Simulation summary

When Cd2 S1 Se1 [#26] is calculated with r2SCAN+rVV10, the V/N is 26.7 A^3/atom.
We ran DFT-r2SCAN on Ca3YNi6 intermetallic [#8] and found that its V/N is 17.6 A^3/atom.
We ran DFT-r2SCAN on half-Heusler ZrCoSb [#216] and found that its V/N is 18.6 A^3/atom.
When AcPt2Ge (actinium platinum germanide) [#63] is calculated with DFT (LDA), the V/N is 20.8 A^3/atom.
We ran DFT-r2SCAN on Li19 Na9 O28 Si7 [#1] and found that its V/N is 10.3 A^3/atom.
When Ti2Co2Ga10H (titanium cobalt gallium hydride) [#107] (no spin) is calculated with DFT-r2SCAN, the V/N is 14.1 A^3/atom.
We ran DFT-r2SCAN on Ni4GeSi [Pnma] and found that its V/N is 11.4 A^3/atom.
We ran r2SCAN+D4 on CdI (cadmium iodide) [#12] and found that its V/N is 39.1 A^3/atom.
When CsVTeO5 [P21/c] is calculated with DFT-r2SCAN, the V/N is 20.6 A^3/atom.
We ran r2SCAN+rVV10 on CaPb3 [Pm-3m] and found that its V/N is 29.0 A^3/atom. When it is measured, the volume is 29.25 Å³/atom (diffraction).
When La3Ni2Cu2Zn4 [Immm] is calculated with DFT-PBEsol, the V/N is 18.2 A^3/atom.
When Li1 N3 Si2 [#36] is calculated with DFT-r2SCAN, the V/N is 9.7 A^3/atom.